Calculated properties

Formula, Symmetry, Case, Theory, Result, observed
ordered InGa₀.₅Al₀.₅O₃, No. 187, +3% biaxial strain in the (11-20) plane, vdW-DF-C09, calculated band gap 1.18 eV, -
ordered AgScTe₀.₅Se₁.₅, No. 42, -, GGA-PBEsol, transverse speed of sound in a polycrystal 1.116 km/s; elastic Debye temperature 124.7 K, -
In₄NPAs₂, No. 8, +0.8% biaxial strain in the (001) plane, DFT-LDA, volume 23.8 Å³ per atom, -
C15 HfNi2, Fd-3m, -, GGA-PBE, density 11.80 g/cm³; mean distance to the nearest neighbour 2.592 Å; lattice constant a 6.932 Å; mean distance from the Ni site to its 6 nearest neighbours 2.451 Å, a = 6.906 Å (diffraction)